DFT results

Crystal & Space group & Functional & E$_f$ [eV per atom] & experiment \\
\hline
CsTlCO3 & P3m1 & r2SCAN meta-GGA & -1.50 & - \\
BiTeBr & P3m1, no. 156 & r²SCAN+rVV10 & -0.55 & formation enthalpy = -127.2 kJ/mol (298 K, from decomposition vapour pressure data) \\
Ho$_2$MgTiO$_6$ & P2$_1$/m, no. 11 & r2SCAN meta-GGA & -3.61 & - \\
PdSnS & Pca2$_1$, no. 29 & r²SCAN+rVV10 & -0.57 & - \\
Ca$_2$PdGe$_3$ & P6/mmm, no. 191 & r2SCAN meta-GGA & -0.75 & - \\
AgAlO$_2$ & I-42d, no. 122 & HSE06 hybrid DFT & -1.98 & - \\
Li2PdH2 & I4/mmm & vdW-DF-cx & -0.42 & - \\
LiPdZnIn & F-43m & r2SCAN meta-GGA & -0.48 & - \\
Pt$_2$Zn$_2$SnSb & P-4m2, no. 115 & r²SCAN+rVV10 & -0.46 & - \\
Mg$_2$Ni$_3$Be & R-3m, no. 166 & r2SCAN meta-GGA & -0.22 & - \\
Ge$_2$H & R-3m, no. 166 & HSE06+D3 & 0.10 & - \\
NaSnN & P6$_3$mc, no. 186 & r²SCAN+rVV10 & -0.23 & - \\